First-principles data

- low cristobalite (silica), +1% biaxial strain in the (110) plane: GLLB-SC computed energy gap 10.00 eV; vs measured: unstrained SiO2 (P3221): optical gap = 9.65 eV (low-loss EELS onset)
- AlBN2 in R3m, #160: DFT (PBEsol) a-axis lattice constant 2.847 angstrom, c-axis length 14.01 angstrom, density 3.333 g/cm3, average nearest-neighbor distance 1.642 angstrom, distance from boron to the closest atom in its first coordination shell 1.519 angstrom, distance from B to its farthest first-shell neighbor 1.519 angstrom
- Al3SbAs2 in P3m1: GW (G₀W₀@PBE) computed energy gap 1.27 eV
- Zn2CaP2 in P-3m1, #164, -3% uniaxial strain along [0001], other dimensions held: DFT (PBEsol) E_strain 7.356 meV per atom, σ_uniaxial (tensile > 0) -4.128 GPa
- Fe2Co3Pd3 in P-4m2: SevenNet-l3i5 (machine-learned potential) (remark: doubtful: it relaxed to a cell whose proportions differ from the given one's by over 8%) lowest zone-centre optic mode frequency (negative when imaginary) 62.50 cm⁻¹
- AuLaCaSi3 in Amm2, #38, -1.5% biaxial strain in the (001) plane: DFT-LDA (remark: doubtful) DOS within ~0.4 eV of E_F 0.444 states/eV per atom, E_strain 4.421 meV per atom
- mercurous nitrate in R3m, #160: PBEsol+D3(BJ) (remark: doubtful: it includes the strain energy of another functional's geometry) enthalpy of formation -0.27 eV/atom
- indium monotelluride in C2/m, #12: HSE03 (remark: doubtful: the step to a band edge, which was taken from another method's bands, may not hold here) computed energy gap 0.43 eV; vs measured: InTe (tetragonal TlSe-type, I4/mcm): band gap = 0.4 eV (77 K, scanning tunnelling spectroscopy)
- RuLa2SbO6 in Fm-3m, #225: DFT-LDA DOS within ~0.2 eV of E_F 0.278 states/eV per atom
- CoCl3 in P3212: rVV10 average nearest-neighbor distance 2.270 angstrom, a-axis lattice constant 5.794 angstrom, avg. NN distance at the Co site (6 neighbors) 2.270 angstrom
- Re3Ir in I4/mmm: DFT (PBEsol) mean atomic volume 14.4 Å3/atom
- BN, sheet: PBE+D3(BJ) ionisation energy 5.82 eV
- SnSi2O6 in C222, #21: HSE03 computed minimum direct band gap 4.835 eV
- sulvanite VCu3S4 in P-43m, #215: PET-OMat-S (machine-learned potential) enthalpy of formation -0.62 eV/atom
- SnPb2SSe2 in Immm, #71, -0.75% uniaxial strain along [100]: DFT (PBE) E_strain 0.318 meV per atom, σ_uniaxial (tensile > 0) -0.408 GPa
- 2H-WSe2 in P63/mmc: GFN1-xTB (tight binding) mean atomic volume 18.8 Å3/atom; vs measured: volume = 20.15 Å³/atom (diffraction)